DFT results

In experiments on Cr3B4 (Immm), the volume is 8.20 Å³/atom (diffraction). PBEsol gives orthorhombic Cr3B4 in Immm a cell volume per atom of 8 Å^3/atom.
LDA predicts that a (100)-oriented surface of tetragonal CaMnNiP2 in I-4m2 (3.8 Å slab) has a work function Φ of 4.0 eV.
Experiment gives CdZn3Se4 (alloy, F-43m) a band gap of 2.46 eV (film, 15 K, photoluminescence). PBEsol predicts that a neutral Zn vacancy (site 1 of 3) in CdZn3Se4 in Cm (32-atom cell) has a theoretical largest spacing between adjacent energy levels near the Fermi level of 1.044 eV and a theoretical gap between the highest occupied and lowest unoccupied levels of 0.000 eV.
HSE06 predicts that orthorhombic TaNbO4F2 in Imm2 has a cell volume per atom of 15 Å^3/atom.
PBEsol gives a (100)-oriented surface of orthorhombic CaMnOS in Cmc21 (5.6 Å slab) (remark: not the ground state) a γ_surf of 0.9 J m-2.
HSE06 predicts that trigonal ZrTa3W8 in P3m1 has a theoretical energy gap of 0.0 eV.
MACE-MPA-0+D3(BJ) (machine-learned potential) gives In substituting for Al (3-fold site) in YAl3C3 in P63/mmc (1 in 18) a substitutional energy of 3.0 eV.
AM05 predicts that monoclinic YAl2InN4 in C2/m (remark: doubtful: it includes the strain energy of another functional's geometry) has a formation energy of -0.8 eV per atom.
r2SCAN predicts that a (101)-oriented slab of Fe6Co2N (≈8-Å-thick layer with the outermost Co substituted by Mn, indices in the ordered crystal's lattice basis) has a net spin moment of 2.5 Bohr magnetons per atom.
HSE06 gives a neutral selenium self-interstitial (Se_i) in triclinic ZnInGaSe3Te in P1 (calculated in a cell of 35 atoms) a theoretical largest spacing between adjacent energy levels near the Fermi level of 1.883 eV and a theoretical gap between the highest occupied and lowest unoccupied levels of 1.883 eV.
BEEF-vdW gives copper substituting for zinc (Cu_Zn) in orthorhombic Cd3ZnSSe3 in Amm2 (1-in-4 replacement) (remark: doubtful: it includes the strain energy of another functional's geometry) a substitutional energy of 1.7 eV.
r2SCAN gives monoclinic MgZr3Ir2NiAlGa in Pm (remark: doubtful: the k-mesh, or the interpolation on it, may be too coarse) an a-axis length of 7.255 Å, a b-axis length of 3.381 Å and a lattice constant c of 7.256 Å.
PBEsol predicts that Ag substituting for As in Cu3AsS4 in P-43m (1 in 4) has a density of states N(E) averaged over approximately E_F ± 0.4 eV of 0.528 states/eV per atom.
HSE06 gives a (010)-oriented surface of orthorhombic Ga3N2P in Cmc21 (8.8 Å slab) a theoretical energy gap of 2.5 eV.
r2SCAN predicts that a neutral gallium antisite on the arsenic site (Ga_As) (site 5 of 6) in trigonal Ga3Al2BAs6 in P3m1 (48-atom supercell, elemental reference states) (remark: doubtful) has a formation energy E_f of 1.9 eV.
HSEsol gives a neutral Si-on-Fe antisite in CaFe2SiP in I4mm (25-atom cell) a density of states N(E) averaged over approximately E_F ± 0.4 eV of 0.437 states/eV per atom.
PBEsol+SOC gives the (110) surface of NbMnCoGa in F-43m (4.2 Å film) a γ_surf of 2.2 J m-2.
SOGGA predicts that a neutral manganese antisite on the bismuth site (Mn_Bi) in tetragonal MnPd5Bi in P4/mmm (28-atom supercell, elemental reference states) (remark: doubtful: it includes the strain energy of another functional's geometry) has a formation energy E_f of 2.0 eV.
HISS gives a (100)-oriented surface of orthorhombic Cs2Sb in Pnma (16.0 Å slab) (remark: doubtful: it includes the strain energy of another functional's geometry) a γ_surf of 0.2 J m-2.
BEEF-vdW gives a (110)-oriented surface of tetragonal CdSn4Te5 in I4/mmm (9.4 Å slab) (remark: doubtful: it includes the strain energy of another functional's geometry) a γ_surf of 0.3 J m-2.
MACE-MPA-0 (machine-learned potential) predicts that magnesium substituting for indium (Mg_In) in tetragonal Cu2InMnSe4 in I-42m (1-in-4 replacement) has a substitutional energy of -0.8 eV.
PBEsol predicts that orthorhombic GdPd2GaSi2 in Cmmm has a crystal density of 8.381 g cm⁻³, an average nearest-neighbor distance ⟨d_NN⟩ of 2.620 Å, an a-axis length of 5.215 Å, a b-axis length of 9.222 Å, a lattice constant c of 4.087 Å and a mean Ga–neighbor distance (8 nearest neighbors) of 2.619 Å.
r2SCAN predicts that magnesium substituting for silver (Mg_Ag) (13-fold site) in tetragonal Ag4CuIn in P4/mmm (1-in-16 replacement) (remark: doubtful) has a substitutional energy of -0.4 eV.
r2SCAN+D3(BJ) gives monoclinic TiSn4S9Se in Cm an average interlayer distance d of 5.945 Å.
rVV10 gives molybdenum substituting for hafnium (Mo_Hf) in 1T-HfSe2 in P-3m1 (1-in-9 replacement) (remark: doubtful: the moment doesn't fit the electron count, so bands are partly filled on this k-mesh) a net spin magnetization integrated over the cell of 2.116 μ_B and a maximum site-projected spin moment of 1.517 μ_B.
PBEsol+D3(BJ) gives a (11-20)-oriented surface of rhombohedral InAlO3 in R3c (10.3 Å slab) an IP of 6.7 eV.
rev-vdW-DF2 predicts that TiBr2 in Cm (remark: doubtful: it relaxed to a cell whose proportions differ from the given one's by over 8%) has a cell volume per atom of 23 Å^3/atom.
PBEsol predicts that a neutral vacancy on the molybdenum sublattice (V_Mo) in cubic MoMn2Al in Fm-3m (32-atom supercell, elemental reference states) has a formation energy E_f of 3.2 eV.
r2SCAN+SOC gives a (11-20)-oriented surface of rhombohedral Sr2AsCl in R-3m (6.7 Å slab) a theoretical min. direct gap of 0.765 eV.
r2SCAN predicts that a (110)-oriented surface of tetragonal MgZr2Mo in P4/mmm (4.8 Å slab) has a density of states N(E) averaged over approximately E_F ± 0.2 eV of 0.974 states/eV per atom.
r2SCAN gives the (11-20) surface of Ni3Si4 in R-3m (9.0 Å film) a density of states N(E) averaged over approximately E_F ± 0.2 eV of 0.334 states/eV per atom.
r2SCAN predicts that HgP2 in P43212 has a theoretical energy gap of 1.4 eV.